Crystal, Space group, measured, Theory, Formation energy [eV per atom]
alpha-Ti3SiC2, -, -, LDA, -0.9
Heusler Ru2MnGa, -, -, "PET-OMATPES (a learned potential that was trained on r2SCAN), at its own relaxed structure and not DFT's", -0.4
Cr2GaC, P63/mmc, -, PBEsol, -0.2
orthorhombic Ba2SiO4, -, "formation enthalpy -2272.3 kJ/mol (orthorhombic, 298 K)", "MACE-MPA-0 (a learned potential that was trained on PBE), at its own relaxed structure and not DFT's", -2.9
HfAu2, I4/mmm, -, optB86b-vdW, -0.6
hexagonal PtPb, -, "formation enthalpy -69 kJ/mol (give or take 0.034, by direct synthesis calorimetry)", "HSE06, corrected for spin-orbit coupling", -0.3
zinc-blende BP, F-43m, "formation enthalpy -27.6 kcal/mol (cubic, 298 K)", PBE0, -0.5
CsCl-type HfRh, -, "formation enthalpy -191.6 kJ/mol, or -0.9929 eV/atom (experimental value quoted from Topor and Kleppa)", RPBE, -0.8